Calculated properties

crystal	space group	case	method	remark	result	lab value
TaNbO5	Cm, #8	-	PBEsol	-	V/N 13.8 Å^3/atom	-
TaNb	Cmmm, #65	-	optB86b-vdW	-	V/N 17.9 Å^3/atom	-
rutile TiO2	P42/mnm	+0.75% biaxial strain in the (001) plane	PBE	without LO-TO splitting	highest optical phonon frequency at Γ 763 cm-1	unstrained TiO2 (P42/mnm): highest zone-centre phonon = 828 cm⁻¹ (300 K, polarised Raman)
Sn3Ge6Si	R3m	+1% biaxial strain in the (0001) plane	GFN1-xTB (tight binding)	-	V/N 26.8 Å^3/atom	-
La2TiFeO6	P4/mmm, #123	-	HSE06	-	net magnetic moment μ 0.16 μ_B/atom	-
Zn3SeTe2	Imm2	-	PBEsol	-	hole effective mass m_h* harmonically averaged over directions 0.192 m₀; polycrystalline shear modulus in the Voigt-Reuss-Hill approximation 25.20 GPa; VRH Young's modulus 65.55 GPa; ν_VRH 0.301; longitudinal sound velocity v_l (polycrystalline) 3.958 km/s	-
TaMo2	P-3m1, #164	-	PBE	-	ρ 12.50 g cm⁻³; ⟨d_NN⟩ 2.759 Å; length of lattice vector a 4.511 Å; c lattice constant 2.810 Å; mean distance between the tantalum site and the 8 closest atoms 2.785 Å	-
CoNiSi4	P4/mmm	-2.25% uniaxial strain along [100], other dimensions held	PBE	-	density of states N(E) averaged over approximately E_F ± 0.2 eV 0.190 states/eV per atom; strain energy per atom 6.174 meV/atom; axial stress under uniaxial loading (tensile positive) -6.638 GPa	-
Ba2TiMoO6	Fm-3m	-	SevenNet-l3i5 (machine-learned potential)	-	V/N 13.6 Å^3/atom	-
Ga2SeTe2	-	sheet	PET-OMat-S (machine-learned potential)	without LO-TO splitting	highest optical phonon frequency at Γ 163 cm-1	-
2H-CuInO2	P6_3/mmc, #194	-	r²SCAN	-	V/N 13.7 Å^3/atom	CuInO2 (R-3m): volume = 13.60 Å³/atom (diffraction)
MgI2O6	P2_1, #4	-	PBE	doubtful: the k-points may have missed a band edge, or a crossing of bands	electron band mass 2.57 m₀	-
defect chalcopyrite ZnGa2S4	-	biaxially strained by +1% in the (001) plane	AM05	-	V/N 21.0 Å^3/atom	-
Sc3InGaN5	Cm, #8	biaxially strained by -1.2% in the (001) plane	PBEsol	-	distance from Sc to its farthest first-shell neighbor 2.282 Å; strain perpendicular to the (001) plane 1.022 %	-
CdSnO2	P4mm, #99	-	rev-vdW-DF2	-	length of lattice vector a 3.974 Å; ρ 6.274 g cm⁻³; ⟨d_NN⟩ 2.224 Å	-
CuGeAl2Te5	P3m1, #156	-	rev-vdW-DF2	-	V/N 25.4 Å^3/atom	-
MnCr2CoGe2	P3m1, #156	-	PBEsol	not the ground state	formation energy per atom -0.04 eV/atom	-
HfSnS4	-	2D sheet	PBE	-	electron affinity (EA) 6.32 eV	-
BeZnSe2	P3m1	-	PBE+D3(BJ)	-	formation energy per atom -0.66 eV/atom	-
Ta3VO8	Immm	at 20 GPa	AM05	-	net magnetic moment μ 0.21 μ_B/atom	-
MoSiC2	P3m1, #156	-	PBEsol	-	V/N 11.5 Å^3/atom	-
BaSrZr2O6	P4/mmm, #123	-	r²SCAN	doubtful	hole effective mass m_h* harmonically averaged over directions 1.282 m₀	-
HfSi3O8	C2	+1.6% uniaxial strain along [001]	PBE	-	electron band mass 0.62 m₀	-
SnSi3O8	Immm, #71	-	PBEsol	-	hole effective mass m_h* harmonically averaged over directions 1.362 m₀; polycrystalline shear modulus in the Voigt-Reuss-Hill approximation 148.8 GPa; VRH Young's modulus 373.8 GPa; ν_VRH 0.256; longitudinal sound velocity v_l (polycrystalline) 9.402 km/s	-